compound  space group  case  method  remark  result  expt.
ordered Cd₀.₄Zn₀.₆Se₀.₆Te₀.₄  #160  -  PBEsol  -  elastic constant C44 17.23 GPa; Poisson's ratio (Hill average) 0.332; longitudinal speed of sound in a polycrystal 3.720 km/s; transverse speed of sound in a polycrystal 1.867 km/s; elastic Debye temperature 208.3 K  -
CoSi (cobalt monosilicide)  #62  +2.4% biaxial strain in the (001) plane, other dimensions held  HSE06  -  density of states within about 0.2 eV of the Fermi level 0.232 states/eV per atom; energy relative to the unstrained cell 19.42 meV/atom; mean in-plane stress, positive in tension 10.97 GPa  -
Cs2Na3LiP2  Pm  -  WC  -  formation energy -0.4 eV/atom  -
silver magnesium indium sulfide (AgMgInS₃)  #8  -  r²SCAN  -  lowest optical phonon at the zone centre (negative if imaginary) 39.73 cm⁻¹  -
rubidium calcium fluoride (Rb₂CaF₄)  #139  -  AK13  -  mean electronic relative permittivity 1.896; long-wavelength refractive index (mean over directions) 1.377; birefringence (extraordinary less ordinary index) 0.011  -
MgZn3STeSe2  Pmm2  -  PBEsol  -  volume 24 Å³/atom  -
Cs₂H₂FCl₃  #42  -  PET-MAD-S 1.6+D3(BJ) (machine-learned potential)  -  formation energy -1.8 eV/atom  -
HgCdC4N4S4  I-4  -  r²SCAN  doubtful: two programs disagree under PBEsol  lattice constant c 4.241 Å  c = 4.218 Å (X-ray diffraction)